DFT results

As2S3, isolated sheet, in-plane uniaxial ε = -2%, ⊥ shortest lattice translation by HSE06@PBE -> computed bandgap 2.83 eV
SiGe (space group P-3m1), +1.2% biaxial strain in the (0001) plane by HSE06 -> computed bandgap 0.79 eV; vs expt.: Si0.5Ge0.5 (alloy, amorphous): optical gap = 1.45 eV (film, hydrogenated a-Si,Ge:H, about 50 at.% Ge, glow discharge, Tauc plot)
ordered Zr0.5Hf0.5O2 (space group P4/mmm, tetragonal), at 15 GPa by MACE-MPA-0 (machine-learned potential) (remark: without LO-TO splitting) -> maximum zone-center phonon frequency (no LO-TO splitting) 707 1/cm
Zn5CdS3Te3 (space group P3m1, trigonal) by Stillinger-Weber (force field) -> shear modulus (VRH average) 32.09 GPa, Young's modulus (Voigt–Reuss–Hill average) 85.89 GPa, elastic stiffness c11 154.8 GPa, elastic stiffness c12 78.74 GPa, elastic stiffness c13 58.75 GPa, elastic stiffness c33 111.7 GPa
Ru2LaKO6 (space group I-42m, tetragonal), -0.75% (001) biaxial strain by LAK -> electronic density of states near the Fermi level (within about 0.2 eV) 0.271 states/eV per atom, spin polarization P close to the Fermi level -87.84 %, largest local spin magnetic moment μ_spin 1.429 Bohr magnetons
delta′-Ti2N by PW91 (remark: doubtful: it includes the strain energy of another functional's geometry) -> heat of formation -1.48 eV/atom; vs expt.: Ti2N (P42/mnm): formation enthalpy = -397.4 kJ/mol (handbook value quoted as experimental)
ordered W0.25Mo0.75Se2 (space group Pmm2, orthorhombic) by LDA -> computed smallest valence-to-conduction band gap at the same k-point 1.078 eV
AlInO3 (space group P63/mmc, hexagonal) by PBEsol -> softest optical mode frequency at q = 0 (negative if unstable) 91.03 1/cm, ε∞ (isotropic average) 3.954, mean long-wavelength refractive index 1.988, optical anisotropy Δn (ne − no) -0.052